Computed values

compound, space group, system, observed, method, result
KH3Se2O6, Pbcn, on the r2SCAN+rVV10 structure, "optical gap 4.88 eV (single crystal, 293 K, optical absorption edge)", an optimally tuned hybrid with spin-orbit coupling, theoretical Eg 7.58 eV
Ta4AlC3, P63/mmc, -, -, BLYP, formation energy per atom -0.52 eV/atom
CuCd(SeO3)2, P21/c, -, -, r2SCAN0, formation energy per atom -1.00 eV/atom
alpha-Cd3P2, -, -, band gap 0.55 eV (bulk), DFT-HSE06, theoretical minimum direct band gap 0.66 eV
monoclinic BaGa4Se7, "Pc, #7", -, "a = 7.625, b = 6.511, c = 14.702 Å (X-ray diffraction, on the paper's own axes)", SCAN, unit-cell parameter a 7.676 Å; lattice parameter b 6.574 Å; unit-cell parameter c 14.846 Å; lattice angle β 120.97 degrees
tetragonal TbPO4, -, -, -, vdW-DF2, compression modulus 134 GPa
orthorhombic CaTaO2N, "Pmc21, #26", r2SCAN-optimized structure, "CaTaO2N (alloy, Pnma): band gap 2.44 eV", G0W0@r2SCAN, theoretical Eg 2.96 eV
cubic spinel Ge3N4, -, -, "Ge3N4 (phase not stated): formation enthalpy -15.1 kcal/mol, or -0.0935 eV/atom (298 K)", r2SCAN-L, formation energy per atom 0.01 eV/atom